DFT results

compound & symmetry & system & method & result & experimental value \\
\hline
hexagonal Al$_{4}$TiZr & P6$_{3}$mc, no. 186 & - & DFT (r2SCAN) & density 4.09 g/cm³; energy above competing phases 45 meV/atom; cohesive energy 4.62 eV/atom; states at Fermi level 0.29 per eV per atom & - \\
orthorhombic SnCdCs$_{2}$ & Cmcm, no. 63 & - & r2SCAN with spin-orbit coupling & inversion energy by r2SCAN (negative if inverted) 0.46 eV & - \\
YH2Cl & R-3m & - & r2SCAN+rVV10 & computed least direct gap 2.20 eV & - \\
tetragonal MgH$_{2}$ & I4$_{1}$/amd, no. 141 & - & DFT (r2SCAN) & volume 11 Å³/atom & MgH2 (P42/mnm): volume 10.27 Å³/atom (diffraction) \\
tetragonal V$_{3}$SbH$_{4}$ & P4/mmm, no. 123 & - & DFT (r2SCAN) & volume 10 Å³/atom & - \\
AgCuF6 & P312 & - & DFT (r2SCAN) & computed band gap 0.8 eV & - \\
monoclinic MoRbCl$_{3}$ & C2/c, no. 15 & - & r2SCAN+U+rVV10 & energy of formation -1.5 eV/atom & - \\
tetragonal MnZnF$_{4}$ & I4$_{1}$md, no. 109 & element: Mn & r2SCAN+U+V (U and V by linear response) & largest moment of an atom by r2SCAN+U+V 4.25 μB & - \\
hexagonal WAcLuO$_{6}$ & P6$_{3}$22, no. 182 & - & DFT (r2SCAN) & net moment 0.0 μB/atom & - \\
triclinic SnSiO$_{7}$Se & P1, no. 1 & - & r2SCANh & computed least direct gap 4.04 eV; density 4.33 g/cm³ & - \\
rhombohedral LaK$_{3}$I$_{3}$Br$_{3}$ & R3, no. 146 & - & r2SCAN+rVV10 & net moment 0.0 μB/atom & - \\
tetragonal Ni$_{4}$La$_{3}$CaO$_{12}$ & P$\bar{4}$2m, no. 111 & double counting: following, kelvin: 600 & PBEsol+DMFT at 600 K & magnetic ions' share of the states at the poorer edge of the gap by DMFT, taken as 0 if there is no gap or a wide band sets it 0.0 % & - \\
rhombohedral RuScMg$_{2}$O$_{6}$ & R3, no. 146 & - & DFT (r2SCAN) & computed band gap 1.5 eV & - \\
cubic HfBaCl$_{6}$ & F$\bar{4}$3m, no. 216 & - & r2SCAN+rVV10 & energy of formation -2.5 eV/atom & - \\
cubic Cs$_{2}$MgFeC$_{6}$N$_{6}$ & Fm$\bar{3}$m, no. 225 & - & r2SCAN+rVV10 & computed band gap 4.6 eV & - \\
rhombohedral YbRbO$_{2}$ & R$\bar{3}$m, no. 166 & - & DFT (r2SCAN) & density 7.35 g/cm³; energy above competing phases -117 meV/atom; cohesive energy 4.82 eV/atom & density 7.4 g/cm³ \\